{"compound": "cubic sodium tetrathiophosphate", "system": "(0 0 1)-oriented surface, film thickness 6.9 Å", "method": "DFT-PBEsol", "mean distance to the nearest neighbour [Å]": 2.336, "distance between the film's outermost nuclei [Å]": 6.133, "shortest distance between two atoms [Å]": 2.046}
{"compound": "PdMnSi", "space_group": "P-62m", "method": "DFT-r2SCAN", "volume [Å³ per atom]": 14.3}
{"compound": "gallium mononitride (GaN)", "system": "(10-10)-oriented surface, film thickness 8.4 Å", "measured": "GaN (P63mc): ionisation energy 7.5 eV (p-type; sum of electron affinity and band gap)", "method": "DFT-PBE", "ionization potential [eV]": 5.65}
{"compound": "M'-type yttrium orthotantalate", "system": "neutral Y-on-Ta antisite, supercell size: 24 atoms", "method": "DFT-PBEsol", "largest spin moment on one atom [μB]": 0.410}
{"compound": "half-Heusler PtMnSb", "system": "substitutional Sn impurity at the Sb site, on 1 of 8 sublattice sites", "method": "DFT-PBE", "density of states within about 0.4 eV of the Fermi level [states/eV per atom]": 0.330, "spin polarisation near the Fermi level [%]": 52.66, "net spin moment of the cell [μB]": 31.46, "largest spin moment on one atom [μB]": 3.858}
{"compound": "SnSiC2", "space_group": "P3m1", "system": "neutral vacancy on the C sublattice (site 1 of 6), 36-atom supercell, elemental reference states", "method": "DFT-PBEsol", "defect formation energy [eV]": 1.10}
{"compound": "Al5V2", "space_group": "P4/mbm", "method": "PET-MAD-S 1.6 (machine-learned potential)", "elastic constant C44 [GPa]": 48.87}
{"compound": "alpha-ditantalum carbide", "measured": "formation enthalpy -213.4 kJ/mol (hexagonal, 298 K)", "method": "DFT-r2SCAN", "energy of formation [eV per atom]": -0.72}
{"compound": "hcp metallic silver", "system": "(0001)-oriented surface, film thickness 7.2 Å", "measured": "Ag (Fm-3m): mean surface energy 1.14 J/m² (crystal-vapour)", "method": "SCC-DFTB (tight binding)", "surface energy [J/m²]": 1.11}
{"compound": "Al3P2As", "space_group": "Imm2", "system": "(0 1 0)-oriented surface, film thickness 11.8 Å", "method": "DFT-PBE", "mean distance to the nearest neighbour [Å]": 2.378, "distance between the film's outermost nuclei [Å]": 10.25, "shortest distance between two atoms [Å]": 2.345}
{"compound": "Ga5P2As2Sb", "space_group": "R3m", "system": "(11-20) surface, 6.1 Å film", "method": "PET-MAD-S 1.6+D3(BJ) (machine-learned potential)", "surface energy [J/m²]": 0.84}
{"compound": "MoW3S8", "space_group": "P-6m2", "system": "neutral S-on-W antisite (site 2 of 2), supercell size: 48 atoms", "measured": "Mo0.25W0.75S2 (alloy, P63/mmc): band gap 2.27 eV (1 layer, 300 K, scanning tunnelling spectroscopy)", "method": "HSE06@PBE", "remark": "doubtful", "theoretical widest gap near the Fermi level [eV]": 0.502}
{"compound": "ScSbGe2Se5", "space_group": "P3m1", "method": "PBE+rVV10L", "remark": "doubtful: the cell and its end members may not have kept one structure", "energy of mixing from Sc2Ge2Se5 and Sb2Ge2Se5 in the P-3m1 structure [meV/atom]": -5.364}
{"compound": "CaCdAsCl", "space_group": "P-6m2", "system": "(11-20)-oriented surface, film thickness 7.0 Å", "method": "DFT-PBE", "theoretical smallest direct gap [eV]": 1.665}
{"compound": "ZrHf2CN2", "space_group": "Imm2", "system": "(0 1 0)-oriented surface, film thickness 6.8 Å", "method": "SevenNet-0 (machine-learned potential)", "surface energy [J/m²]": 1.42}
{"compound": "MoHfN2", "space_group": "P-6m2", "method": "DFT-PBEsol", "bulk modulus [GPa]": 313}